DFT results

famatinite In0.25Ga0.75As | vdW-DF3-opt2 | volume: 24.6 Å³ per atom
Ga2AuCu3Ca4 (space group Cm) | PET-OMat-S (machine-learned potential) | volume: 21.7 Å³ per atom
MoFe5Ge2 (space group P-4m2) | PET-OMat-S (machine-learned potential) | volume: 12.6 Å³ per atom
Ga3InN3Sb (space group P3m1) | PBEsol | volume: 16.2 Å³ per atom
LiMgTlF4 (space group I4mm) | r2SCAN | volume: 15.3 Å³ per atom
Zn2Au2Pd (space group R-3m) | MS0 | volume: 15.0 Å³ per atom
CuCaTeF (space group P4/nmm), ε_biax = -0.75% in the (001) plane | vdW-DF3-opt2 | volume: 18.5 Å³ per atom
ordered Hg0.6Zn0.4Se (space group R3m) | Stillinger-Weber (force field) | volume: 25.8 Å³ per atom
AuK3Rb2O2Te (space group Pmm2) | PBEsol | volume: 30.7 Å³ per atom
Zn2Mn6CN (space group Fm-3m) | HSE06 | volume: 13.5 Å³ per atom
MgSc2GeO6 (space group P-3m1), -0.8% biaxial strain in the (0001) plane | LDA+SOC | volume: 11.2 Å³ per atom
Bi2FeBa3O9 (space group P-3m1) | r2SCAN | volume: 14.9 Å³ per atom
barium arsenide (space group P-3m1) | HSE06 | volume: 38.0 Å³ per atom
GaPt2TiSr (space group I-4m2), ε_biax = -0.5% in the (001) plane | LAK | volume: 20.7 Å³ per atom
Sr6GeO8 (space group Fm-3m) | vdW-DF3-opt2 | volume: 16.8 Å³ per atom
TaZr5Si4 (space group P4/m) | HSE06 | volume: 18.0 Å³ per atom
In3AuBa (space group I4mm), ε_biax = -2% in the (110) plane | r2SCAN | volume: 27.3 Å³ per atom
CuSnGe (space group F-43m) | MS0 | volume: 19.1 Å³ per atom
In4Al2PAs5 (space group P3m1) | LDA | volume: 25.3 Å³ per atom
PtCo4 (space group Immm) | r2SCAN | volume: 11.9 Å³ per atom
TiNiAl2 (space group Cmcm) | r2SCAN | volume: 14.3 Å³ per atom
BaCu3Si (space group R3m) | r2SCAN | volume: 19.5 Å³ per atom
Fe2CaSi2 (space group Fmmm) | HSE06 (remark: doubtful) | volume: 16.8 Å³ per atom
rocksalt tin selenide (space group Fm-3m) | r2SCAN | volume: 27.2 Å³ per atom; vs experiment: volume = 27.27 Å³/atom (diffraction)